Calculated properties

Y2Sc3N5 (R-3m) by DFT-PBEsol => V/N 12.4 Å^3/atom
Ni4GeSi3 (R3) by PET-OMat-S (machine-learned potential) => V/N 11.9 Å^3/atom
Pd2CoSi6 (Immm) by DFT-PBEsol => V/N 14.5 Å^3/atom
Ga3AlInSb5 (Pm), +1% [001] uniaxial strain by CHGNet 0.3.0 (machine-learned potential) => V/N 31.2 Å^3/atom
InGa2AlSe4 (P3m1) by PBE+D3(BJ) => V/N 25.7 Å^3/atom
NbBiPb2O6 (Amm2), -2% [001] uniaxial strain by CHGNet 0.3.0 (machine-learned potential) => V/N 18.2 Å^3/atom
SrGeCO (P3m1) by DFT (r2SCAN) => V/N 19.1 Å^3/atom
Ga3Zr (I4/mmm) by PET-MAD-S 1.6 (machine-learned potential) => V/N 17.2 Å^3/atom [measured: volume = 17.21 Å³/atom (diffraction)]
SnSi2O6 (C2), -1.6% biaxial strain in the (001) plane by SevenNet-0+D3(BJ) (machine-learned potential) => V/N 13.7 Å^3/atom
NbZr2HfO8 (P-4m2), +1% [100] uniaxial strain by DFT-PBEsol => V/N 10.9 Å^3/atom
IGZO (R3m), +1.5% [0001] uniaxial strain by DFT-PBEsol => V/N 11.8 Å^3/atom
zinc-blende SiGe (F-43m), biaxially strained by +2.4% in the (110) plane by DFT (r2SCAN) => V/N 22.3 Å^3/atom
cobalt niobate (P42/mnm) by DFT-PBE => V/N 11.7 Å^3/atom [measured: CoNb2O6 (Pbcn): volume = 11.32 Å³/atom (diffraction)]
Zn3Mg2O5 (Imm2) by MACE-MPA-0 (machine-learned potential) => V/N 12.3 Å^3/atom
Fe3MnNb2Si3 (Ima2) by DFT-PBE => V/N 13.2 Å^3/atom
Nb2S3Se (P-6m2), P-6m2 order with 20% unlike pairs by GFN1-xTB (tight binding) => V/N 16.5 Å^3/atom
Al5InN6 (R32) by revPBE => V/N 11.0 Å^3/atom
Rb2TeI6 (Fm-3m) by PET-OMat-S (machine-learned potential) => V/N 47.3 Å^3/atom
FeCr3Mg2O8 (C2/m) by PBE+U => V/N 10.9 Å^3/atom
CoMnSc (Imma) by SevenNet-0 (machine-learned potential) (remark: not the ground state) => V/N 13.7 Å^3/atom
Zn5CdO6 (Cm), biaxially strained by +0.8% in the (100) plane by DFT-PBE => V/N 13.1 Å^3/atom
D022 zirconium trialuminide (I4/mmm) by DFT-PBEsol => V/N 17.3 Å^3/atom
tetragonal zinc fluoride, +1.5% [001] uniaxial strain by PET-OMat-S (machine-learned potential) => V/N 12.3 Å^3/atom [measured: unstrained ZnF2 (P42/mnm): volume = 11.56 Å³/atom (293 K, diffraction)]
CuAu-ordered GaInP2 (P-4m2) by DFT-PBE => V/N 23.5 Å^3/atom
Ni6PtCo (Pmm2) by DFT-PBEsol => V/N 11.1 Å^3/atom
RuMoWTa (F-43m), biaxially strained by +1% in the (001) plane by DFT-PBEsol => V/N 15.6 Å^3/atom
BiZnPd2 (Fm-3m) by DFT-PBEsol => V/N 17.2 Å^3/atom
NbAl2MgO6 (R32) by DFT (r2SCAN) => V/N 9.4 Å^3/atom
ScSb3Se3Te3 (Cm) by DFT-PBE => V/N 33.4 Å^3/atom
H2ZnSO5 (P-1) by DFT (r2SCAN) => V/N 9.7 Å^3/atom [measured: H2ZnSO5 (C2/c): volume = 9.83 Å³/atom (diffraction)]
ReWO6 (P4/mmm) by DFT-PBE => V/N 13.9 Å^3/atom
AlAg2Li (P4/mmm) by DFT-PBE => V/N 16.0 Å^3/atom [measured: AlAg2Li (Fm-3m): volume = 15.74 Å³/atom (diffraction)]